Band gap, by material and method

### ThOSe (P4/nmm)
| source | value | notes |
|---|---|---|
| measured | 1.65 eV | single crystal, single-crystal optical absorption |
| PBE0 | 2.15 eV | calculated |
| PBEsol | 0.58 eV | calculated |
| HSE06 | 1.57 eV | calculated |
| LDA | 0.54 eV | calculated |
| r2SCAN+rVV10 | 1.16 eV | calculated |

### Tl3SbS3 (R3m)
| source | value | notes |
|---|---|---|
| measured | 1.8 eV | - |
| measured | 1.48 eV | direct |
| r2SCAN | 1.78 eV | calculated |
| PBE | 1.21 eV | calculated |
| HSE06 | 1.93 eV | calculated |
| PBEsol | 1.13 eV | calculated |
| GW (G0W0@PBE) | 1.76 eV | calculated |

### NiWO4 (P2/c)
| source | value | notes |
|---|---|---|
| measured | 3.0 eV | optical gap, from a Tauc plot that assumes an indirect gap, at room temperature, by optical absorption, on a platelet of compacted powder |
| LDA | 0.00 eV | calculated |
| PBE | 0.64 eV | calculated |
| rVV10 | 1.22 eV | calculated |
| HSE06 | 3.92 eV | calculated |
| mBJ | 2.86 eV | calculated |

### hexagonal Li3Sb (P63/mmc)
| source | value | notes |
|---|---|---|
| measured | 1.0 eV | α, Na3As type, thermal gap, approximate |
| PBEsol | 0.39 eV | calculated |
| GW (G0W0@PBEsol) | 1.11 eV | calculated |
| mBJ | 1.04 eV | calculated |
| HSE06 | 0.93 eV | calculated |
| GW (G0W0@r2SCAN) | 1.48 eV | calculated |

### Ba2V2O7 (P-1)
| source | value | notes |
|---|---|---|
| measured | 3.09 eV | powder, UV-visible absorption edge |
| r2SCAN | 3.92 eV | calculated |
| an optimally tuned hybrid with spin-orbit coupling | 6.04 eV | calculated |
| HSE06 | 5.15 eV | calculated |
| r2SCANh | 4.90 eV | calculated |
| G0W0 with spin-orbit coupling | 6.05 eV | calculated |

### half-Heusler ScNiSb
| source | value | notes |
|---|---|---|
| measured | 0.38 eV | Arrhenius fit of resistivity |
| LDA | 0.28 eV | calculated |
| PBE0 | 1.02 eV | calculated |
| PBEsol | 0.26 eV | calculated |
| GW (G0W0@PBEsol) | 0.62 eV | calculated |
| mBJ | 0.27 eV | calculated |

### YBi2O4Cl (P4/mmm)
| source | value | notes |
|---|---|---|
| measured | 2.5 eV | powder, diffuse reflectance |
| r2SCAN | 1.86 eV | calculated |
| PBEsol | 1.29 eV | calculated |
| PBE | 1.43 eV | calculated |
| HSE06 | 2.40 eV | calculated |
| LDA | 1.28 eV | calculated |

### AgZnPS4 (Pna21)
| source | value | notes |
|---|---|---|
| measured | 2.76 eV | powder, optical gap |
| TASK | 3.23 eV | calculated |
| r2SCAN | 2.64 eV | calculated |
| HSE06 | 3.40 eV | calculated |